First-principles data

Calculations on B1 zinc(II) oxide with DFT-PBEsol yield a Voigt–Reuss–Hill shear modulus of 69.21 GPa, an E_VRH of 184.8 GPa, an elastic constant C11 of 257.4 GPa, an elastic constant C12 of 151.9 GPa and an elastic constant C44 of 83.03 GPa. In the lab, ZnO (hexagonal, P63mc) shows a Young's modulus of 122 GPa (polycrystal, 293 K). In the lab, ZnO (zincite, P63mc) shows a shear modulus of 46.3 GPa (298 K, isotropic average, constant electric field).
With PET-OMat-S (machine-learned potential), we obtain for Ta3Ru3P2 in Pm (remark: doubtful: it relaxed to a cell whose proportions differ from the given one's by over 8%) a Voigt–Reuss–Hill shear modulus of 72.52 GPa, an E_VRH of 194.6 GPa, a ν_VRH of 0.342, a vL (polycrystal) of 4.979 km/s, a polycrystalline shear wave velocity of 2.441 km/s and a θD from the mean sound velocity of 327.4 K.
Calculations on Al3BSb2As2 in Pmm2 with SevenNet-l3i5 (machine-learned potential) yield a Voigt–Reuss–Hill shear modulus of 25.18 GPa, an E_VRH of 66.43 GPa, a ν_VRH of 0.319, a HV (empirical estimate) of 3.803 GPa, a vL (polycrystal) of 4.774 km/s and a polycrystalline shear wave velocity of 2.462 km/s.
Calculations on Hg2Cd2S3Se in P3m1 with DFT-PBEsol yield a Voigt–Reuss–Hill shear modulus of 15.78 GPa, an E_VRH of 43.42 GPa, an elastic constant C11 of 80.57 GPa, an elastic constant C12 of 50.32 GPa, an elastic constant C13 of 42.80 GPa and an elastic constant C33 of 90.10 GPa.
Calculations on wurtzite InSb in P63mc with PET-OMat-S (machine-learned potential) yield a Voigt–Reuss–Hill shear modulus of 19.25 GPa, an E_VRH of 49.76 GPa and an E − EZB of 0.12 meV/atom. As measured, InSb (F-43m) has a shear modulus of 22.1 GPa (isotropic average of measured elastic constants). As measured, InSb (zincblende, F-43m) has a Young's modulus of 61.9 GPa (isotropic polycrystal average).
With PET-OMat-S (machine-learned potential), we obtain for NiZnPb2 in P-3m1 a Voigt–Reuss–Hill shear modulus of 22.03 GPa, an E_VRH of 58.62 GPa, an elastic constant C11 of 81.25 GPa, an elastic constant C12 of 37.46 GPa, an elastic constant C13 of 43.46 GPa and an elastic constant C33 of 115.7 GPa.
Calculations on PtNi2GeSi2 in Pm with PET-OMat-S (machine-learned potential) yield a Voigt–Reuss–Hill shear modulus of 50.75 GPa, an E_VRH of 137.3 GPa, a ν_VRH of 0.353, a vL (polycrystal) of 4.927 km/s, a polycrystalline shear wave velocity of 2.351 km/s and a θD from the mean sound velocity of 332.3 K.
With MACE-MPA-0 (machine-learned potential), we obtain for ordered ZnSe0.5Te0.5 in R-3m a Voigt–Reuss–Hill shear modulus of 27.90 GPa, an E_VRH of 72.24 GPa, an elastic constant C11 of 93.02 GPa, an elastic constant C12 of 40.08 GPa, an elastic constant C13 of 40.38 GPa and an elastic constant C33 of 100.0 GPa.